Computed values

tetragonal Mn2CoCuSb2 in P-4m2, +3% (100) biaxial strain, out-of-plane dimension fixed / DFT (PBEsol) / total magnetic moment per atom: 1.33 μ_B/atom
trigonal CdHg3S3Te in P3m1 / DFT (PBEsol) / C44: 11.18 GPa / Poisson's ratio (Hill): 0.381 / longitudinal wave velocity of the polycrystalline aggregate: 3.182 km s⁻¹ / aggregate shear-wave velocity V_S: 1.397 km s⁻¹ / elastic-constant Debye temperature T_D: 155.6 K
tetragonal Re3MoO12 in P4/mmm / DFT (PBEsol) / unit-cell edge length a: 5.334 angstrom
rhombohedral CdSnS2 in R3m, +1.5% uniaxial strain parallel to [1-100] / r2SCAN+rVV10 / hole eff. mass (directional harmonic avg.): 0.501 m_0 / E_strain: 0.545 meV/atom / uniaxial stress (tension positive): 0.489 GPa
orthorhombic GeSi3O8 in Immm / GW (G0W0@PBE) / calculated lowest direct band-gap energy E_dir: 6.559 eV
tetragonal Rb2IBr in P4/mmm / PBE+D3 / C33: 29.20 GPa / C44: 4.45 GPa
GdRh3B in Pm-3m, -3.6% uniaxial strain along [001] / DFT (PBE) / N(E) within ~0.2 eV of E_F: 0.673 states/eV per atom / spin polarization near the Fermi level: 0.98 % / highest spin moment of any atom: 7.039 μB
hexagonal ScH2Cl in P6/mmm / DFT (r2SCAN) / N(E) within ~0.2 eV of E_F: 0.063 states/eV per atom
orthorhombic FeGeSi in Cmmm, -3% (001) biaxial strain / DFT (r2SCAN) / total magnetic moment per atom: 0.41 μ_B/atom
tetragonal Ba2FeNbO6 in P4/mmm, +3% (001) biaxial strain / DFT (PBE) (remark: not the ground state) / volume per atom: 14.3 Å3/atom
hexagonal HfMo2N3 in P63/mmc / DFT (r2SCAN) / unit-cell edge length a: 2.918 angstrom / c-axis length: 17.20 angstrom / density ρ: 10.80 g/cm3 / ⟨d_NN⟩: 2.203 angstrom / shortest Hf–neighbor distance in the first coordination shell: 2.243 angstrom / maximum first-shell bond length around hafnium: 2.243 angstrom
monoclinic SnGe2O6 in C2, +2% (010) biaxial strain / MACE-MPA-0 (machine-learned potential) / E_strain: 2.524 meV/atom / average in-plane normal stress (+ tensile, − compressive): 1.255 GPa
trigonal Pb2Bi2Se5 in P-3m1 / r2SCAN+rVV10 / electron effective mass: 0.17 m_0
WPt2Se6, sheet, on the lattice of WPt2S6 / DFT (PBEsol) (remark: doubtful: the average over energy may be far from the value at the Fermi level itself, and can even change the other way) / N(E) within ~0.2 eV of E_F: 0.646 states/eV per atom
Ti3VO8 in Cm / PET-OMat-S (machine-learned potential) / shear modulus (VRH average): 56.89 GPa / Hill-averaged Young's modulus: 153.1 GPa
orthorhombic SnGeSe2 in Pmn21 / rev-vdW-DF2 / E_form: -0.36 eV atom⁻¹
Sn4Te3Se in R3m / PET-OMat-S (machine-learned potential) / E_form: -0.33 eV atom⁻¹
rhombohedral MgCdSTe in R3m, -1% (11-20) biaxial strain / CHGNet 0.3.0 (machine-learned potential) / E_strain: 0.759 meV/atom / average in-plane normal stress (+ tensile, − compressive): -0.368 GPa
Ga6AsN5 in P31m / DFT (PBEsol) / volume per atom: 12.8 Å3/atom
Ag2TaNbO6 in R-3 / HSE03 / calculated lowest direct band-gap energy E_dir: 2.619 eV
orthorhombic AlGaPAs in Pmc21, [001], [010] shear strain component = +1.2% / DFT (PBEsol) / ⟨d_NN⟩: 2.386 angstrom / shortest As–neighbor distance in the first coordination shell: 2.437 angstrom / maximum first-shell bond length around arsenic: 2.453 angstrom
1T-HfSe2, +1.5% (0001) biaxial strain / rev-vdW-DF2 / volume per atom: 25.8 Å3/atom
trigonal ZnGeN2 in P3m1 / DFT (PBEsol) / volume per atom: 11.5 Å3/atom [experimental value: ZnGeN2 (Pna21): volume 11.40 Å³/atom (diffraction)]
beta-brass (CuZn) / DFT (PBE) / volume per atom: 13.0 Å3/atom [experimental value: volume 12.77 Å³/atom (diffraction)]
monoclinic Rb3Bi2 in C2/c, in the unit cell of Cs3Bi2 / DFT (PBE) / N(E) within ~0.2 eV of E_F: 1.061 states/eV per atom
beta-Si3N4 in P63/m, +1% uniaxial strain parallel to [11-20] / DFT (PBE) / volume per atom: 10.7 Å3/atom [experimental value: unstrained Si3N4 (P63/m): volume 10.39 Å³/atom (150 K, diffraction)]
monoclinic Ti4W3IrSi8 in Pm, P = 8 GPa / rSCAN (remark: doubtful: it relaxed to a cell whose proportions differ from the given one's by over 8%) / calculated energy gap: 0.00 eV
anatase-type SnO2, -3% uniaxial strain parallel to [110] / DFT (PBEsol) / wavenumber of the lowest-lying optical phonon at the Brillouin zone centre (negative if imaginary): 138.5 cm^-1 / ⟨ε_∞⟩: 4.169 / n_∞ (orientational average): 2.042 [experimental value: unstrained SnO2 (P42/mnm): refractive index 1.997 (at 589 nm); unstrained SnO2 (rutile, P42/mnm): electronic permittivity 3.92 (low temperature)]
tetragonal CoPt2Ni in I-4m2 / WC (remark: doubtful: it includes the strain energy of another functional's geometry) / E_form: -0.04 eV atom⁻¹
YNbO4 in P21/c, -1% biaxial strain in the (100) plane / DFT (PBEsol) / volume per atom: 12.8 Å3/atom [experimental value: unstrained YNbO4 (C2/c): volume 12.36 Å³/atom (diffraction)]
orthorhombic WMoN2 in Pmm2, +0.75% uniaxial strain parallel to [100] / DFT (r2SCAN) / N(E) within ~0.2 eV of E_F: 0.513 states/eV per atom / mean Fermi speed: 5.551 10⁵ m/s / E_strain: 0.898 meV/atom / uniaxial stress (tension positive): 3.954 GPa
orthorhombic Cd3BeS2Se2 in Cmm2 / DFT (r2SCAN) / bulk modulus: 62 GPa